DFT results

| Formula | Space group | Theory | Compression modulus [GPa] | experimental value |
|---|---|---|---|---|
| BiCuTe2 | R3m, no. 160 | DFT-PBEsol | 54 | - |
| Nd7Mn9O28 | Pm, no. 6 | DFT-r2SCAN | 186 | - |
| Ti5HgB8 | R-3m, no. 166 | DFT-r2SCAN | 212 | - |
| thulium monotelluride (TmTe) | Fm-3m, no. 225 | r2SCAN+rVV10 | 76 | bulk modulus 46.5 GPa (298 K) |
| Ag2SiO3 | P212121 | DFT-r2SCAN | 78 | - |
| LiZr2Ge2 | P4/mbm, no. 127 | DFT-r2SCAN | 107 | - |
| Li3Cu3In6Sn2S14 | P1, no. 1 | r2SCAN+rVV10 | 48 | - |
| Cr4C3N | Fmm2, no. 42 | DFT-r2SCAN | 370 | - |
| CaLaHOCl2 | P4/nmm, no. 129 | DFT-r2SCAN | 60 | - |
| BeS | P42/mnm | r2SCAN+rVV10 | 91 | BeS (F-43m): bulk modulus 105 GPa |
| YSbSe3 | Pnma | DFT-r2SCAN | 39 | - |
| Hg3SbO2F6 | R-3m, no. 166 | r2SCAN+rVV10 | 43 | - |
| Rh3PbBiS2 | R-3m, no. 166 | DFT-r2SCAN | 103 | - |
| ilmenite nickel titanate | R-3, no. 148 | DFT-r2SCAN | 202 | - |
| Cs3K7Zn4Sn4Te17 | R3m, no. 160 | r2SCAN+rVV10 | 18 | - |
| Nb12SnGe3 | P-1 | DFT-r2SCAN | 178 | - |
| TiNb3O | P4/nmm, no. 129 | DFT-PBEsol | 195 | - |
| Cs2MnSnO4 | Pca2_1, no. 29 | r2SCAN+U | 48 | - |
| Mn3Sb | P6_3/mmc, no. 194 | DFT-r2SCAN | 65 | - |
| CdBe2Te3 | Cc, no. 9 | r2SCAN+rVV10 | 53 | - |
| Re8CuBe5 | P4/mmm, no. 123 | DFT-r2SCAN | 250 | - |
| GeTe2 | P-3m1 | DFT-PBEsol | 60 | - |
| ThIrH | P-6m2, no. 187 | DFT-r2SCAN | 120 | - |
| Ta3Zn2GaC | Fd-3m, no. 227 | DFT-r2SCAN | 195 | - |
| Li2CaSiTe4 | I-42m | r2SCAN+rVV10 | 30 | - |
| potassium auride (KAu) | P6_3/mmc, no. 194 | r2SCAN+rVV10 | 26 | - |
| calcium metaniobate (CaNb2O6) | C2/m, no. 12 | DFT-r2SCAN | 103 | - |
| magnesium antimonide (Mg3Sb2) | P2/m, no. 10 | DFT-r2SCAN | 40 | Mg3Sb2 (P-3m1): bulk modulus 36.4 GPa (resonant ultrasound spectroscopy) |
| Ba3CaMg5Bi6 | Cm, no. 8 | DFT-r2SCAN | 33 | - |
| TmAgTe2 | P-3m1, no. 164 | r2SCAN+rVV10 | 57 | - |
| LiMg2N2 | P-3m1, no. 164 | DFT-r2SCAN | 105 | - |
| Li3TaTe4 | P-43m, no. 215 | DFT-r2SCAN | 8 | - |